Calculated properties

DFT-PBEsol predicts that layered NiLiO₂ in R3̄m (-1.5% biaxial strain in the (0001) plane) has a net spin moment of 0.25 μB per atom. DFT-PBE predicts that rhombohedral NiPt in R3̄m has a net spin moment of 0.48 μB per atom. In the lab, Ni0.5Pt0.5 (alloy, Fm-3m) shows a saturation moment per atom of 0.22 μB (average moment per atom). DFT (LDA) predicts that rhombohedral ScRuBi₂O₆ in R3 has a net spin moment of 0.10 μB per atom. DFT (LDA) gives MnPd3 in Pm-3m a net spin moment of 1.05 μB per atom. DFT-HSE06 gives tetragonal Cu₂SrB₂O₆ in I4/mcm (+3% biaxial strain in the (100) plane) (remark: not the ground state; doubtful) a net spin moment of 0.18 μB per atom. rev-vdW-DF2 gives a sheet of HfVS3Se a net spin moment of 0.15 μB per atom. DFT-PBE predicts that cubic MnLaO₃ in Pm3̄m (at 12 GPa) has a net spin moment of 0.68 μB per atom. DFT-r2SCAN predicts that tetragonal Ni₂FeCo in P4mm has a net spin moment of 1.52 μB per atom. DFT-r2SCAN predicts that monoclinic Ni₅Cu₂Li₅O₁₂ in C2 has a net spin moment of 0.29 μB per atom. vdW-DF-cx gives monoclinic ZnFeSSe in Cm (+2.4% biaxial strain in the (001) plane) a net spin moment of 0.00 μB per atom. PBE+U predicts that tetragonal Tl₉GdSe₂Te₄ in I4/m has a net spin moment of 0.44 μB per atom. DFT-PBEsol predicts that tetragonal Pd₆FeMn in P4/mmm (+1.5% biaxial strain in the (001) plane) has a net spin moment of 1.08 μB per atom. LAK predicts that trigonal SnEuN₂ in P3m1 has a net spin moment of 1.67 μB per atom. DFT-PBEsol predicts that orthorhombic Sn₂FeMn₅ in Amm2 (at 5 GPa) has a net spin moment of 1.19 μB per atom. DFT-r2SCAN predicts that orthorhombic VWHf₂O₈ in Cmmm (-1% biaxial strain in the (100) plane) has a net spin moment of 0.25 μB per atom. DFT-PBE gives tetragonal Ni₆FeMn in P4/mmm (+1.5% biaxial strain in the (001) plane) a net spin moment of 1.24 μB per atom. DFT-PBE gives hexagonal ReWSe₄ in P6̄m2 a net spin moment of 0.10 μB per atom. DFT-PBEsol gives tetragonal VEuS₄ in I4₁/amd a net spin moment of 1.00 μB per atom. DFT-PBEsol predicts that rhombohedral Fe₃PdCo₃ in R3 has a net spin moment of 1.85 μB per atom. DFT-PBE predicts that CoPtPdNi in Pmmm has a net spin moment of 0.89 μB per atom. PBE+U gives monoclinic Cr₃Cu₂O₇ in P2₁/m a net spin moment of 0.50 μB per atom. mBJ predicts that Co2SiWO7 in Cm has a net spin moment of 0.55 μB per atom. RPBE predicts that SnReS4 in P3m1 has a net spin moment of 0.14 μB per atom. RPBE gives tetragonal NiCo₂Fe in P4/mmm a net spin moment of 1.58 μB per atom. DFT (LDA) gives rutile VO2 in P42/mnm a net spin moment of 0.00 μB per atom. DFT-PBEsol predicts that CoCuAl in Imma has a net spin moment of 0.29 μB per atom. DFT-r2SCAN gives hexagonal Ni₂AgLiO₄ in P6₃/mmc a net spin moment of 0.25 μB per atom. DFT-PBEsol gives tetragonal RuZrSr₂O₆ in P4/mmm (remark: not the ground state; doubtful: a missing or small moment may come from starting with too little spin, or none) a net spin moment of 0.08 μB per atom. WC gives rhombohedral Fe₂RuBiO₆ in R3 a net spin moment of 0.10 μB per atom. DFT-PBEsol predicts that orthorhombic CoRhAs in Pnma (+2.4% uniaxial strain along [010]) has a net spin moment of 0.12 μB per atom. DFT (LDA) gives monoclinic CoMn₄Li₇O₁₂ in C2 (+1% biaxial strain in the (001) plane) (remark: not the ground state) a net spin moment of 0.56 μB per atom. DFT-PBEsol predicts that tetragonal CrTiN₂ in P4/mmm (-2.4% biaxial strain in the (110) plane) has a net spin moment of 0.58 μB per atom.